Simulation summary

## Yb2Pd2Cd (space group P4/mbm)
r2SCAN+rVV10 results
remark: the magnetic order is undecided
largest atomic moment: 0.28 μB
magnetisation: 0.06 T
size of the spin polarisation at Fermi level: 72 %
lead of parallel spins over the best other order: 1 meV per magnetic atom

## La3Fe4Si4 (space group I4/mmm)
r²SCAN results
largest atomic moment: 2.41 μB
magnetisation: 0.00 T
size of the spin polarisation at Fermi level: 0.0 %
lead of parallel spins over the best other order: -75 meV per magnetic atom

## Ba2BiNiO6 (space group Fm-3m)
r2SCAN+U results
largest atomic moment: 1.34 μB
magnetisation: 0.08 T
size of the spin polarisation at Fermi level: 100 %
lead of parallel spins over the best other order: 6.5 meV per magnetic atom

## PuIr4B4 (space group P4_2/n)
r²SCAN results
largest atomic moment: 4.80 μB
magnetisation: 0.00 T
size of the spin polarisation at Fermi level: 0.0 %
lead of parallel spins over the best other order: -5 meV per magnetic atom

## Co2TaSn (space group Fm-3m)
r²SCAN results
largest atomic moment: 1.45 μB
magnetisation: 0.60 T
size of the spin polarisation at Fermi level: 90 %
lead of parallel spins over the best other order: 44.3 meV per magnetic atom

## LaY2Pt (space group Pnma)
r²SCAN results
largest atomic moment: 0.08 μB
magnetisation: 0.08 T
size of the spin polarisation at Fermi level: 26 %

## BaNbF6 (space group P-1)
r²SCAN results
remark: the magnetic order is undecided
largest atomic moment: 0.46 μB
magnetisation: 0.00 T
lead of parallel spins over the best other order: 0.0 meV per magnetic atom

## CoPt4CuAl2 (space group P4/mmm)
r²SCAN results
largest atomic moment: 2.13 μB
magnetisation: 0.00 T
size of the spin polarisation at Fermi level: 0.0 %
lead of parallel spins over the best other order: -22 meV per magnetic atom

## EuHCl (space group P4/nmm)
r²SCAN results
largest atomic moment: 6.71 μB
magnetisation: 1.46 T
lead of parallel spins over the best other order: 2 meV per magnetic atom

## Y3MgNi2Cu (space group Pmmn)
r²SCAN results
remark: the magnetic order is undecided
largest atomic moment: 0.20 μB
magnetisation: 0.03 T
size of the spin polarisation at Fermi level: 10 %
lead of parallel spins over the best other order: 0.0 meV per magnetic atom

## LiReNiAl3 (space group P4mm)
r2SCAN+rVV10 results
largest atomic moment: 0.32 μB
magnetisation: 0.00 T
size of the spin polarisation at Fermi level: 0.0 %
lead of parallel spins over the best other order: -14 meV per magnetic atom

## LiZr2Te3 (space group P6_3/mmc)
r2SCAN+rVV10 results
largest atomic moment: 0.09 μB
magnetisation: 0.02 T
size of the spin polarisation at Fermi level: 27 %

## LiO (space group Fm-3m)
GGA-PBE results
largest atomic moment: 0.91 μB
magnetisation: 0.67 T
size of the spin polarisation at Fermi level: 100 %
lead of parallel spins over the best other order: 102 meV per magnetic atom

## Rh2FeIn (space group Fm-3m)
r²SCAN results
largest atomic moment: 3.49 μB
magnetisation: 0.88 T
size of the spin polarisation at Fermi level: 62 %
lead of parallel spins over the best other order: 111.2 meV per magnetic atom

## SrLaGa (space group Cmcm)
r2SCAN+rVV10 results
largest atomic moment: 0.17 μB
magnetisation: 0.09 T
size of the spin polarisation at Fermi level: 43 %

## KNaGdNbO5 (space group P4/nmm)
r²SCAN results
largest atomic moment: 6.90 μB
magnetisation: 0.62 T
lead of parallel spins over the best other order: 0.0 meV per magnetic atom

## BaSc3N (space group Pm-3m)
r²SCAN results
remark: the magnetic order is undecided
largest atomic moment: 0.04 μB
magnetisation: 0.04 T
size of the spin polarisation at Fermi level: 7 %
lead of parallel spins over the best other order: 0.6 meV per magnetic atom

## NiOsIr2 (space group I-4m2)
r²SCAN results
largest atomic moment: 0.45 μB
magnetisation: 0.16 T
size of the spin polarisation at Fermi level: 17 %
lead of parallel spins over the best other order: 8 meV per magnetic atom

## Pd13Tl3 (space group P4/mmm)
r²SCAN results
remark: the magnetic order is undecided
largest atomic moment: 0.11 μB
magnetisation: 0.02 T
size of the spin polarisation at Fermi level: 7 %
lead of parallel spins over the best other order: 0.0 meV per magnetic atom

## DyMnSi (space group Pnma)
r²SCAN results
remark: 4f moments left out
largest atomic moment: 3.62 μB
magnetisation: 0.00 T
size of the spin polarisation at Fermi level: 0.0 %
lead of parallel spins over the best other order: -132 meV per magnetic atom
measured: ordered moment = 9.1 μB (for Dy, 2 K, powder neutron diffraction)

## Tl2EuTe2 (space group P-3m1)
r²SCAN results
remark: the magnetic order is undecided
largest atomic moment: 6.90 μB
magnetisation: 0.43 T
lead of parallel spins over the best other order: 0.0 meV per magnetic atom

## Nb3V2GeSi2 (space group Cmcm)
r²SCAN results
remark: the magnetic order is undecided
largest atomic moment: 0.44 μB
magnetisation: 0.00 T
size of the spin polarisation at Fermi level: 0.0 %
lead of parallel spins over the best other order: -2 meV per magnetic atom

## VNiPt6 (space group Pm)
r²SCAN results
remark: the magnetic order is undecided
largest atomic moment: 1.31 μB
magnetisation: 0.13 T
size of the spin polarisation at Fermi level: 14 %
lead of parallel spins over the best other order: -11 meV per magnetic atom

## YCo3B2 (space group P6/mmm)
r²SCAN results
largest atomic moment: 0.62 μB
magnetisation: 0.00 T
size of the spin polarisation at Fermi level: 0.0 %
lead of parallel spins over the best other order: -16 meV per magnetic atom